r2SCAN run on orthorhombic RbCuF₄ (space group Cmcm) finished: volume = 14.5 Å³/atom
HSE06 run on orthorhombic K₂CoO₃ (space group Cmce) finished: volume = 17.3 Å³/atom
PBE run on rhombohedral Y₂Co₁₇ finished: volume = 12.7 Å³/atom
PBE run on monoclinic BaS₂ (space group C2/c) finished: volume = 30.0 Å³/atom; vs expt.: volume 29.04 Å³/atom (diffraction)
PBE run on Ca2Hf3Zr2O12 (space group P-1) finished: volume = 12.8 Å³/atom
HSE06 run on CsB2O3F (space group P3) finished: volume = 14.4 Å³/atom
r2SCAN run on Gd2O2(SeO4) (space group I-42m) finished: volume = 14.0 Å³/atom
r2SCAN run on SiC (space group Pbam) finished: volume = 10.5 Å³/atom; vs expt.: SiC (R3m): volume 10.35 Å³/atom (diffraction)
PBE run on FeOF (space group Pmn21) finished: volume = 11.7 Å³/atom
r2SCAN run on tetragonal Ti₂Ta₃C₃N₂ (space group I4/mmm) finished: volume = 10.5 Å³/atom
PBE run on orthorhombic KNbF₆ (space group Cmcm) finished: volume = 27.5 Å³/atom; vs expt.: KNbF6 (P-4c2): volume 16.85 Å³/atom (diffraction)
r2SCAN+rVV10 run on NaNi2P2 (space group I4/mmm) finished: volume = 13.4 Å³/atom
r2SCAN+rVV10 run on orthorhombic Hg₂CdO₃ (space group Cmcm) finished: volume = 15.3 Å³/atom
HSE06 run on Na2PtS3 (space group C2/m) finished: volume = 19.1 Å³/atom
HSEsol run on orthorhombic Ba₂SiSe₄ (space group Pnma) finished: volume = 29.1 Å³/atom
r2SCANh run on NiO (space group Fm-3m) finished: volume = 9.0 Å³/atom; vs expt.: volume 9.08 Å³/atom (diffraction)
r2SCAN run on monoclinic K₇Mn₂O₆I₃ (space group Cm) finished: volume = 29.8 Å³/atom
PBEsol run on CoRh (space group P63/mmc) finished: volume = 12.2 Å³/atom
r2SCAN run on monoclinic Sr₇Ti₂O₁₁ (space group C2/m) finished: volume = 14.9 Å³/atom
PBE run on tetragonal MnCuSb (space group P4/nmm) finished: volume = 17.6 Å³/atom
r2SCAN run on monoclinic Na₂Fe(SO₄)₂ (space group C2/c) finished: volume = 12.0 Å³/atom
PBE run on orthorhombic Fe₂NiSi₆ (space group Cmmm) finished: volume = 12.8 Å³/atom
r2SCAN run on tetragonal Li₂PdBr₄ (space group I4/m) finished: volume = 26.0 Å³/atom
r2SCAN+rVV10 run on cubic Rb₂SiH₆ (space group Fm3̄m) finished: volume = 14.4 Å³/atom
r2SCAN+rVV10 run on rhombohedral RbScS₂ (space group R3̄m) finished: volume = 24.0 Å³/atom; vs expt.: volume 23.98 Å³/atom (293 K, diffraction)
r2SCAN run on Heusler LuCu₂In (space group Fm3̄m) finished: volume = 17.1 Å³/atom; vs expt.: volume 17.24 Å³/atom (diffraction)
r2SCAN+rVV10 run on trigonal Eu₂TeBr₂ (space group P3̄m1) finished: volume = 34.5 Å³/atom
PBE run on rhombohedral GdCuO₂ (space group R3̄m) finished: volume = 16.3 Å³/atom
PBE run on TbOsB2 (space group Pnma) finished: volume = 12.6 Å³/atom
r2SCAN run on RbBiOF2 (space group P4/nmm) finished: volume = 17.4 Å³/atom
r2SCAN run on UNi2Al3 (space group P6/mmm) finished: volume = 15.7 Å³/atom
r2SCAN run on orthorhombic LuZr₂CuGa₂ (space group Cmcm), spin-paired calculation finished: volume = 19.5 Å³/atom